MACE-MPA-0 (machine-learned potential) gives hexagonal C$_{2}$MoSi [P6$_{3}$mc] ((0001) in-plane biaxial strain of -1%) (remark: without LO-TO splitting) a maximum zone-center phonon frequency (no LO-TO splitting) of 677 cm⁻¹. DFT (PBEsol) gives cubic ordered Sn$_{0.5}$Ge$_{0.5}$ [F$\bar{4}$3m] (+3% equibiaxial strain in (001), other strain components zero) (remark: without LO-TO splitting) a maximum zone-center phonon frequency (no LO-TO splitting) of 211 cm⁻¹. MACE-MPA-0 (machine-learned potential) predicts that Al2PAs [P3m1] (+1% biaxial strain in the (0001) plane) (remark: without LO-TO splitting) has a maximum zone-center phonon frequency (no LO-TO splitting) of 376 cm⁻¹. PET-OMAD-S (machine-learned potential) predicts that cubic Lu$_{3}$P$_{4}$Zr [Pm$\bar{3}$m] (remark: without LO-TO splitting) has a maximum zone-center phonon frequency (no LO-TO splitting) of 298 cm⁻¹. MACE-MPA-0 (machine-learned potential) predicts that tetragonal Co$_{3}$Mn$_{2}$Pd$_{3}$ [P$\bar{4}$m2] (remark: without LO-TO splitting) has a maximum zone-center phonon frequency (no LO-TO splitting) of 219 cm⁻¹. DFT (PBEsol) gives tetragonal InLiO$_{2}$ [I4$_{1}$/amd] (at p = 20 GPa) (remark: without LO-TO splitting) a maximum zone-center phonon frequency (no LO-TO splitting) of 622 cm⁻¹. PET-OMat-S (machine-learned potential) predicts that trigonal ordered Sn$_{0.2}$Si$_{0.8}$C [P3m1] ((0001) in-plane biaxial strain of -1.2%) (remark: without LO-TO splitting) has a maximum zone-center phonon frequency (no LO-TO splitting) of 911 cm⁻¹. PET-OMAD-S (machine-learned potential) gives trigonal GeSi$_{2}$ [P3m1] ((11$\bar{2}$0) in-plane biaxial strain of -1.6%) (remark: without LO-TO splitting) a maximum zone-center phonon frequency (no LO-TO splitting) of 493 cm⁻¹. DFT (PBEsol) gives tetragonal ordered PbSe$_{0.5}$Te$_{0.5}$ [P$\bar{4}$m2] (remark: without LO-TO splitting) a maximum zone-center phonon frequency (no LO-TO splitting) of 122 cm⁻¹. SevenNet-l3i5 (machine-learned potential) gives hexagonal AuNi$_{2}$Sn [P$\bar{6}$m2] (remark: without LO-TO splitting) a maximum zone-center phonon frequency (no LO-TO splitting) of 266 cm⁻¹. DFT (PBEsol) predicts that PbZnSe2 [R-3m] (-3.6% biaxial strain in the (0001) plane) (remark: without LO-TO splitting) has a maximum zone-center phonon frequency (no LO-TO splitting) of 168 cm⁻¹. PET-MAD-S 1.6 (machine-learned potential) gives orthorhombic AgCd$_{2}$InS$_{4}$ [Pmn2$_{1}$] (remark: without LO-TO splitting) a maximum zone-center phonon frequency (no LO-TO splitting) of 316 cm⁻¹. DFT (PBEsol) gives tetragonal GaN$_{3}$Sc$_{2}$ [I4/mmm] (uniaxial strain ∥ [001]: -2.4%) (remark: without LO-TO splitting) a maximum zone-center phonon frequency (no LO-TO splitting) of 700 cm⁻¹. SevenNet-0+D3(BJ) (machine-learned potential) gives ScSb3Se3Te3 [R3m] (remark: without LO-TO splitting) a maximum zone-center phonon frequency (no LO-TO splitting) of 222 cm⁻¹. In the lab, S2Sn (P-3m1) shows a highest zone-centre phonon of 339 cm⁻¹ (single crystal, room-temperature far-infrared reflectivity). DFT (r2SCAN) gives cubic S$_{2}$Sn [Fd$\bar{3}$m] (remark: without LO-TO splitting) a maximum zone-center phonon frequency (no LO-TO splitting) of 322 cm⁻¹. In experiments on CdS (F-43m), the highest zone-centre phonon is 246 cm⁻¹ (film, 4.1 nm, 100 K, in situ resonant Raman). CHGNet 0.3.0 (machine-learned potential) predicts that hexagonal CdS [P6$_{3}$mc] (remark: without LO-TO splitting) has a maximum zone-center phonon frequency (no LO-TO splitting) of 238 cm⁻¹. When unstrained La2O3 (P-3m1) is measured, the highest zone-centre phonon is 408 cm⁻¹ (single crystal, Raman spectroscopy). DFT (PBE) gives hexagonal La2O3 [P-3m1] (-2% uniaxial strain along [0001]) (remark: without LO-TO splitting) a maximum zone-center phonon frequency (no LO-TO splitting) of 432 cm⁻¹. PET-OMAD-S (machine-learned potential) predicts that monoclinic Al$_{3}$As$_{2}$Sb [Cm] (remark: without LO-TO splitting) has a maximum zone-center phonon frequency (no LO-TO splitting) of 360 cm⁻¹. DFT (PBEsol) gives a freestanding sheet of MoTe$_{2}$ (remark: without LO-TO splitting) a maximum zone-center phonon frequency (no LO-TO splitting) of 295 cm⁻¹. SevenNet-0 (machine-learned potential) predicts that orthorhombic NbO$_{8}$TaV$_{2}$ [C222] (remark: without LO-TO splitting) has a maximum zone-center phonon frequency (no LO-TO splitting) of 811 cm⁻¹. DFT-LDA predicts that MgZnO2 [P-4m2] (remark: without LO-TO splitting) has a maximum zone-center phonon frequency (no LO-TO splitting) of 554 cm⁻¹. PET-OMAD-S (machine-learned potential) predicts that B1 CTa (remark: without LO-TO splitting) has a maximum zone-center phonon frequency (no LO-TO splitting) of 567 cm⁻¹. As measured, ClCs (Pm-3m) has a highest zone-centre phonon of 101 cm⁻¹ (film, far-infrared transmission). MS2 gives cubic ClCs [Pm$\bar{3}$m] ((110) in-plane biaxial strain of -1.5%) (remark: without LO-TO splitting) a maximum zone-center phonon frequency (no LO-TO splitting) of 105 cm⁻¹. PET-OMAD-S (machine-learned potential) gives hexagonal Rb$_{2}$Se [P6$_{3}$/mmc] (at p = 0.5 GPa) (remark: without LO-TO splitting) a maximum zone-center phonon frequency (no LO-TO splitting) of 135 cm⁻¹.